Computed values

Formula; Space group; expt.; Functional; Result
TlNiO3 perovskite; P21/c; -; hybrid DFT (HSE06); computed band gap E_g 1.13 eV
Y2MgPt4Ge3; P-4m2; -; DFT (r2SCAN); "real relative permittivity (n² − k²) at 633 nm -0.27; optical dielectric constant (imaginary part, 633 nm) 10"
BiCu6Se6; Pnma; volume 20.06 Å³/atom (diffraction); DFT (r2SCAN); volume per atom 20.0 Å³ per atom
Na4ScIn3S8; R-3m; -; r²SCAN shifted to the HSE06 gap; "refractive index at 589 nm (E ⊥ c) 2.54; refractive index for 589 nm light polarised parallel to the c-axis 2.36"
TlBiIn2Br6; P21/c; -; r²SCAN+rVV10; "Tl-site V_zz 5.59 ×10²¹ V/m²; electric field gradient asymmetry η at the thallium nucleus 0.72; Bi-site V_zz -6.82 ×10²¹ V/m²; electric field gradient asymmetry η at the bismuth nucleus 0.05; modulus of the bismuth nuclear quadrupole coupling e²Qq/h 69.6 MHz; highest NQR transition frequency for Bi 11.6 MHz"
Er3BeCrS7; P63; -; DFT (r2SCAN); ΔH_f -1.87 eV/atom
Na2Li2P2S6; C2/m; -; DFT (r2SCAN); "m_h* (∥ b) 0.86 mₑ; m*_h (10° off [101]) 2.4 mₑ; m*_h (14° off [10−1]) 5.1 mₑ"
Sr8Ga3; P-1; -; DFT (r2SCAN); net magnetic moment μ 0.00 Bohr magnetons per atom
Li2UPuBr8; P2/m; -; r²SCAN+U; ΔH_f -1.79 eV/atom
Ag4Au4Ga; I4/mmm; -; DFT (r2SCAN); "mean atoms-in-molecules (AIM) basin volume for Ag 16.0 Å3; mean atoms-in-molecules (AIM) basin volume for Au 19.2 Å3; mean atoms-in-molecules (AIM) basin volume for Ga 14.1 Å3"
CdPo; F-43m; -; r²SCAN+rVV10; "B/G 3.44; longitudinal wave speed c_L 2.71 km/s; transverse acoustic velocity 1.24 km/s; Debye velocity 1.40 km/s; Debye temperature 124 K; lower limit of lattice thermal conductivity 0.26 W/(m K)"
Ca8Pd2Al; C2/m; -; DFT (r2SCAN); "L* 83; CIE 1976 a* coordinate -3; CIE 1976 b* coordinate 10; C* (CIELAB color) 10"